compound	space group	theory	result	experiment
Ca2Mn3O8	C2/m, No. 12	r2SCAN+U	average linear CTE at 1000 K 8.9 10⁻⁶/K; average linear CTE at 1300 K 9.0 10⁻⁶/K	-
ZrTiN2	R-3m, No. 166	DFT (r2SCAN)	average linear CTE at 100 K 2.9 10⁻⁶/K; average linear CTE at 200 K 5.9 10⁻⁶/K; average linear CTE at room temperature 7.4 10⁻⁶/K; average linear CTE at 400 K 8.2 10⁻⁶/K; average linear CTE at 500 K 8.6 10⁻⁶/K; average linear CTE at 700 K 9.1 10⁻⁶/K	-
HP-clinoenstatite magnesium metasilicate	-	DFT (r2SCAN)	average linear CTE at 100 K 4.0 10⁻⁶/K; average linear CTE at 200 K 8.0 10⁻⁶/K; average linear CTE at room temperature 9.8 10⁻⁶/K; average linear CTE at 400 K 10.7 10⁻⁶/K; average linear CTE at 500 K 11.3 10⁻⁶/K; average linear CTE at 700 K 11.9 10⁻⁶/K	MgSiO3 (clinoenstatite): linear thermal expansion coefficient 8.2 10⁻⁶/K (mean coefficient)
Cu3AsSe4	I-42m, No. 121	DFT (r2SCAN)	average linear CTE at 1000 K 13.0 10⁻⁶/K; average linear CTE at 1300 K 13.4 10⁻⁶/K	-
FeSi-type ruthenium monosilicide	P213, No. 198	DFT (r2SCAN)	average linear CTE at 1000 K 6.3 10⁻⁶/K; average linear CTE at 1300 K 6.4 10⁻⁶/K	-
Ni20Ga3B6	Fm-3m, No. 225	DFT (r2SCAN)	average linear CTE at 100 K 5.0 10⁻⁶/K; average linear CTE at 200 K 8.6 10⁻⁶/K; average linear CTE at room temperature 10.1 10⁻⁶/K; average linear CTE at 400 K 10.8 10⁻⁶/K; average linear CTE at 500 K 11.2 10⁻⁶/K; average linear CTE at 700 K 11.6 10⁻⁶/K	-
orthorhombic perovskite YGaO3	-	DFT (r2SCAN)	average linear CTE at 1000 K 10.2 10⁻⁶/K; average linear CTE at 1300 K 10.3 10⁻⁶/K	-
Ru3Sn7	Im-3m	DFT (r2SCAN)	average linear CTE at 100 K 7.4 10⁻⁶/K; average linear CTE at 200 K 9.5 10⁻⁶/K; average linear CTE at room temperature 10.0 10⁻⁶/K; average linear CTE at 400 K 10.2 10⁻⁶/K; average linear CTE at 500 K 10.3 10⁻⁶/K; average linear CTE at 700 K 10.4 10⁻⁶/K	-
8H-silicon carbide	P63mc, No. 186	DFT (r2SCAN)	average linear CTE at 1000 K 5.0 10⁻⁶/K; average linear CTE at 1300 K 5.2 10⁻⁶/K	-
SrGe4O9	P321, No. 150	DFT (r2SCAN)	average linear CTE at 1000 K 7.9 10⁻⁶/K; average linear CTE at 1300 K 8.0 10⁻⁶/K	-
TaW7	P4/mmm, No. 123	DFT (r2SCAN)	average linear CTE at 1000 K 4.5 10⁻⁶/K; average linear CTE at 1300 K 4.5 10⁻⁶/K	-
TaFeB	P-62m, No. 189	DFT (r2SCAN)	average linear CTE at 1000 K 7.2 10⁻⁶/K; average linear CTE at 1300 K 7.2 10⁻⁶/K	-
InNbO4	P2/c	DFT (r2SCAN)	average linear CTE at 1000 K 6.0 10⁻⁶/K; average linear CTE at 1300 K 6.1 10⁻⁶/K	-
M'-yttrium tantalate	-	DFT (r2SCAN)	average linear CTE at 100 K 4.0 10⁻⁶/K; average linear CTE at 200 K 6.9 10⁻⁶/K; average linear CTE at room temperature 8.3 10⁻⁶/K; average linear CTE at 400 K 9.0 10⁻⁶/K; average linear CTE at 500 K 9.3 10⁻⁶/K; average linear CTE at 700 K 9.7 10⁻⁶/K	YTaO4 (C2/c): linear thermal expansion coefficient 10 10⁻⁶/K (polycrystal, 298 to 1673 K, push-rod dilatometry)
Ga3AlN4	Cm, No. 8	DFT (r2SCAN)	average linear CTE at 1000 K 5.9 10⁻⁶/K; average linear CTE at 1300 K 6.0 10⁻⁶/K	-
CoSb3	Im-3	DFT (r2SCAN)	average linear CTE at 100 K 5.4 10⁻⁶/K; average linear CTE at 200 K 7.9 10⁻⁶/K; average linear CTE at room temperature 8.5 10⁻⁶/K; average linear CTE at 400 K 8.8 10⁻⁶/K; average linear CTE at 500 K 8.9 10⁻⁶/K; average linear CTE at 700 K 9.0 10⁻⁶/K	linear thermal expansion coefficient 9.9 10⁻⁶/K (skutterudite, 300 to 800 K, synchrotron powder XRD)
YOF (yttrium oxyfluoride)	P21/c, No. 14	DFT (r2SCAN)	average linear CTE at 1000 K 8.5 10⁻⁶/K	-
Gd3GaO6	Cmc21	DFT (r2SCAN)	average linear CTE at 1000 K 9.7 10⁻⁶/K; average linear CTE at 1300 K 9.8 10⁻⁶/K	-
HfCuSiAs	P4/nmm	DFT (r2SCAN)	average linear CTE at 1000 K 11.6 10⁻⁶/K; average linear CTE at 1300 K 11.7 10⁻⁶/K	-
monazite lanthanum orthophosphate	-	DFT (r2SCAN)	average linear CTE at 1000 K 9.3 10⁻⁶/K; average linear CTE at 1300 K 9.4 10⁻⁶/K	-
α-zinc pyrovanadate	-	DFT (r2SCAN)	average linear CTE at 100 K -1.2 10⁻⁶/K; average linear CTE at 200 K 0.4 10⁻⁶/K; average linear CTE at room temperature 1.5 10⁻⁶/K; average linear CTE at 400 K 2.1 10⁻⁶/K; average linear CTE at 500 K 2.5 10⁻⁶/K; average linear CTE at 700 K 2.9 10⁻⁶/K	-
γ-GaSe	R3m	r2SCAN+rVV10	average linear CTE at 1000 K 10.3 10⁻⁶/K; average linear CTE at 1300 K 10.3 10⁻⁶/K	-
CaSc2O4 (calcium scandate)	Pnma, No. 62	DFT (r2SCAN)	average linear CTE at 1000 K 12.0 10⁻⁶/K; average linear CTE at 1300 K 12.1 10⁻⁶/K	-
Ga3AlP4	P-43m, No. 215	DFT (r2SCAN)	average linear CTE at 100 K 1.1 10⁻⁶/K; average linear CTE at 200 K 3.7 10⁻⁶/K; average linear CTE at room temperature 4.9 10⁻⁶/K; average linear CTE at 400 K 5.4 10⁻⁶/K; average linear CTE at 500 K 5.6 10⁻⁶/K; average linear CTE at 700 K 5.9 10⁻⁶/K	-
hexagonal tungsten disilicide	P6222, No. 180	DFT (r2SCAN)	average linear CTE at 1000 K 8.2 10⁻⁶/K; average linear CTE at 1300 K 8.3 10⁻⁶/K	-
perovskite gadolinium scandate	-	DFT (r2SCAN)	average linear CTE at 1000 K 9.2 10⁻⁶/K; average linear CTE at 1300 K 9.3 10⁻⁶/K	-